Te [Pm-3m, #221]
functional: LDA
volume: 31 Å³/atom
lab value: Te (P3121): volume 34.00 Å³/atom (diffraction)

baddeleyite-type TiO2 [P21/c]
functional: PBEsol
mean electron mass: 1.83 m_e
lab value: TiO2 (anatase, I41/amd): electron mass 1 m_e (single crystal)

SnSi₂O₆ [C222, #21], +2% uniaxial strain along [010]
functional: PBE
energy relative to the unstrained cell: 1.013 meV/atom
uniaxial stress, positive in tension: 1.011 GPa

Bi₂O₂Se [I4/mmm, #139]
functional: PET-OMat-S (machine-learned potential)
volume: 19 Å³/atom
lab value: volume 18.49 Å³/atom (diffraction)

InGa₅PAs₅ [Cm, #8], +3% biaxial strain in the (010) plane
functional: PBE
lattice constant a: 15.63 Å
lattice constant b: 4.017 Å
lattice constant c: 10.04 Å
density: 4.760 g/cm³
mean distance to the nearest neighbour: 2.508 Å
shortest distance from P to its first shell of neighbours: 2.446 Å

In6Se7 [P21/m], +0.8% uniaxial strain along [010]
functional: PET-OMat-S (machine-learned potential)
volume: 27 Å³/atom
lab value: unstrained In6Se7 (P21): volume 25.55 Å³/atom (diffraction)

In2GaAlN4 [Pc], -1.6% biaxial strain in the (001) plane
functional: GFN1-xTB (tight binding)
energy relative to the unstrained cell: 4.037 meV/atom
mean in-plane stress, positive in tension: -2.832 GPa

MnPt₂Al [Fm-3m, #225]
functional: PBE
calculated band gap: 0.0 eV

CaOsO₂S [P4/mmm, #123]
functional: MACE-MPA-0 (machine-learned potential)
remark: doubtful: it relaxed to a cell whose proportions differ from the given one's by over 8%
energy of formation: -1.4 eV/atom

AsTe [F-43m, #216]
functional: r2SCAN+D3(BJ)
energy of formation: 0.5 eV/atom

Sn₂GePb [P3m1, #156]
functional: PET-MAD-S 1.6 (machine-learned potential)
shear modulus (Hill average): 19.42 GPa
Young's modulus (Hill average): 50.56 GPa
elastic constant C11: 69.87 GPa
elastic constant C12: 29.83 GPa
elastic constant C13: 25.63 GPa
elastic constant C33: 80.16 GPa

Ti₂NiCN₂ [P3m1, #156]
functional: MACE-MPA-0 (machine-learned potential)
remark: without LO-TO splitting
top optical phonon: 509 cm-1

cubic GeTe
functional: rev-vdW-DF2
Poisson's ratio (Hill average): 0.175
longitudinal speed of sound in a polycrystal: 4.107 km/s
transverse speed of sound in a polycrystal: 2.577 km/s
elastic Debye temperature: 278.1 K
lab value: GeTe (R3m): transverse speed of sound 1.8 km/s (polycrystal, resonant ultrasound spectroscopy), Debye temperature 166 K (calorimetric, from liquid-helium-range heat capacity); GeTe (rhombohedral, R3m): Poisson's ratio 0.25 (ceramic, 300 K, derived from ultrasonic sound velocities), longitudinal speed of sound 3.384 km/s (ceramic, 300 K, ultrasonic flaw detector)

Mg2CrPO6 [Cmcm]
functional: r²SCAN
net moment: 0.0 μB/atom

ScAlNb₂O₈ [C222, #21], +2.4% biaxial strain in the (010) plane
functional: r²SCAN
lattice constant a: 5.600 Å
lattice constant b: 9.559 Å
lattice constant c: 5.613 Å
density: 4.263 g/cm³
mean distance to the nearest neighbour: 1.979 Å
shortest distance from Sc to its first shell of neighbours: 2.092 Å

InGa₂PBi₂ [I-4m2, #119], +1.5% biaxial strain in the (001) plane
functional: PBEsol
density of states within about 0.2 eV of the Fermi level: 0.155 states/eV per atom
energy relative to the unstrained cell: 2.361 meV/atom
mean in-plane stress, positive in tension: 0.908 GPa

Cu₂NiSe₃ [P-6m2, #187]
functional: PBE
net moment: 0.1 μB/atom

ordered Hf₀.₅Ti₀.₅VSi₂ [Pm, #6]
functional: LAK
remark: doubtful: it includes the strain energy of another functional's geometry
energy of formation: -0.5 eV/atom

FePtNi6 [P4/mmm], +1.5% uniaxial strain along [001], other dimensions held
functional: PBE
net moment: 0.9 μB/atom

Rb₃NbTe₄ [I-42m, #121]
functional: PBEsol
volume: 56 Å³/atom

NbMoSSe₃ [P3m1, #156]
functional: r2SCAN+rVV10
remark: doubtful: it includes the strain energy of another functional's geometry
energy of formation: -0.9 eV/atom

ordered GeSe₀.₅Te₀.₅, 2D slab, +3% biaxial strain in its plane
functional: LDA
electron affinity: 4.1 eV

MgAlPO₅ [P2₁/c, #14], +3.38% shear strain between [010] and [001]
functional: PET-OMat-S (machine-learned potential)
energy relative to the unstrained cell: 2.095 meV/atom
shear stress: 1.538 GPa

InVP2Cl2 [Pm]
functional: rev-vdW-DF2
lattice constant a: 4.502 Å
lattice constant b: 3.406 Å
lattice constant c: 8.215 Å
density: 3.941 g/cm³
mean distance to the nearest neighbour: 2.438 Å
β of the conventional cell: 92.38 °

anatase HfO₂
functional: PBE
remark: doubtful: it includes the strain energy of another functional's geometry
energy of formation: -3.5 eV/atom
lab value: HfO2 (phase not stated): formation enthalpy -1113 kJ/mol, or -3.845 eV/atom (298 K)

SnGeO₃ [C2/m, #12], +1.5% biaxial strain in the (001) plane, other dimensions held
functional: r2SCAN+D3(BJ)
mean electron mass: 0.37 m_e

In₄BP₄As [Imm2, #44]
functional: MACE-MPA-0 (machine-learned potential)
elastic Debye temperature: 259.0 K

hexagonal HfB₂, -1.6% uniaxial strain along [0001]
functional: PBEsol
remark: without LO-TO splitting
top optical phonon: 807 cm-1

ordered Ta₀.₂₅Nb₀.₇₅P [Pmm2, #25]
functional: PET-MAD-S 1.6 (machine-learned potential)
volume: 16 Å³/atom

MnRu₂CoGe₂ [P3m1, #156], on the lattice of MnFe2CoGe2
functional: PBEsol
mean distance to the nearest neighbour: 2.402 Å
mean distance from the Ru site to its 14 nearest neighbours: 2.624 Å

Ge₂As₂Te₅ [P-3m1, #164], -1% uniaxial strain along [11-20]
functional: rev-vdW-DF2
lattice constant a: 4.148 Å
lattice constant c: 16.71 Å
density: 6.259 g/cm³
mean distance to the nearest neighbour: 2.908 Å
shortest distance from Ge to its first shell of neighbours: 2.946 Å
longest distance from Ge to its first shell of neighbours: 2.981 Å
lab value: unstrained Ge2As2Te5 (trigonal, P-3m1): a = 4.084, c = 17.01 Å, density 6.3 g/cm³ (X-ray density)

HfGeO₄ [P2₁2₁2, #18]
functional: PBE
calculated band gap: 3.1 eV